First-principles data

When Se substituting for P (Se(P)) in K₂AuP in Cmcm, orthorhombic (1 out of 8) is calculated with DD-r2SCANH, the theoretical largest Eg near the Fermi energy is 0.924 eV, the net magnetic moment of the simulation cell (spin only) is 1 μ_B and the largest on-site spin moment is 0.060 μ_B.

When Mg substituting for Mn in Ba3Mn2WO9 in P-3m1 (1 in 4) is calculated with r2SCAN0, the theoretical largest Eg near the Fermi energy is 1.336 eV, the theoretical energy gap between occupied and unoccupied states is 1.336 eV, the net magnetic moment of the simulation cell (spin only) is 11 μ_B and the largest on-site spin moment is 4.041 μ_B.

We ran DFT-HSE06 on C substituting for Si (C(Si)) (7-fold site) in Fe₃Al₂Si₃ in P1̄, triclinic (x_C = 8.33%) and found that its theoretical largest Eg near the Fermi energy is 1.041 eV and its theoretical energy gap between occupied and unoccupied states is 1.041 eV. Experimentally, undoped Fe3Al2Si3 (P-1) has a band gap of 0.18 eV (polycrystal, Arrhenius plot of resistivity).

We ran DFT-HSE06 on Rh substituting for Mg (Rh(Mg)) in MgSiO₃ post-perovskite (1 out of 12) and found that its theoretical largest Eg near the Fermi energy is 3.005 eV, its theoretical energy gap between occupied and unoccupied states is 3.005 eV, its net magnetic moment of the simulation cell (spin only) is 1 μ_B and its largest on-site spin moment is 0.705 μ_B. As measured, undoped MgSiO3 (enstatite, Pbca) has a band gap of 8.8 eV (300 K, normal-incidence specular reflectance).